Simulation summary

Y2LuScO6 (space group P3m1), P3m1 order with 30% unlike pairs by SevenNet-l3i5 (machine-learned potential) → E_f -3.48 eV/atom
Sc3C2Cl (space group P-3m1, #164) by r2SCAN → average volume per atom 15.1 Å³ per atom
Zn3V2O8 (space group Cmce), +0.8% biaxial strain in the (100) plane by r2SCAN → maximum first-shell bond length around oxygen 2.196 Å, out-of-plane strain normal to (100) -0.779 %
rock-salt silver(I) bromide (space group Fm-3m, #225) by r2SCAN → average volume per atom 24.2 Å³ per atom [observed: volume 24.04 Å³/atom (diffraction)]
InVO2S2 (space group Cmmm) by PET-MAD-S 1.6 (machine-learned potential) → average volume per atom 15.2 Å³ per atom
MgZnO2 (space group Cm, #8), +1.5% [010] uniaxial strain by PBE → average volume per atom 12.3 Å³ per atom
SnSi7 (space group P3m1), -2% biaxial strain in the (0001) plane by PET-MAD-S 1.6 (machine-learned potential) → average volume per atom 21.1 Å³ per atom
Bi2FeAlO6 (space group R3, #146) by LDA (remark: not the ground state) → calculated E_g 0.87 eV